First-principles data

r2SCAN meta-GGA run on Sr3ZrTi2O9 (P4/mmm), +1% biaxial strain in the (110) plane (remark: doubtful) finished: m_h* (harmonic average over directions) = 1.437 m_e
SevenNet-l3i5 (machine-learned potential) run on NiCoTe₂ (P3̄m1) (remark: without LO-TO splitting) finished: maximum zone-center phonon frequency (no LO-TO splitting) = 202 cm⁻¹
DFT-LDA run on Ti₂GaTlS₆ (Pmm2), biaxially strained by -0.8% in the (001) plane finished: E_strained − E_unstrained = 0.800 meV/atom, ⟨σ_∥⟩ (tension positive) = -0.672 GPa
r2SCAN meta-GGA run on TiCoNaO₄ (Pnma) finished: computed k-mesh bandgap (can be wider than the actual bandgap, values under 0.1 eV given as 0) = 1.41 eV
PBE+D3(BJ) run on Sr3Fe2O5Br2 (I4/mmm), +2.25% uniaxial strain along [001], other dimensions held finished: magnetization M = 0.65 μB/atom
r2SCAN meta-GGA run on CrAsO₄ (chromic arsenate) (I4̄), lattice parameters set to AlAsO₄ values finished: magnetization M = 0.50 μB/atom
DFT (PBEsol) run on pyrochlore Mn₂Lu₂O₇ finished: ρ = 8.174 g/cm3, average distance from each atom to its closest neighbor = 1.954 angstrom, unit cell dimension a = 9.759 angstrom, Lu-site bond length averaged over the 2 nearest neighbours = 2.113 angstrom; vs measured: a = 9.827 Å
revPBE run on PbCdS2O6 (Pm), +1.5% biaxial strain in the (001) plane, other dimensions held finished: electron band mass = 1.08 m_e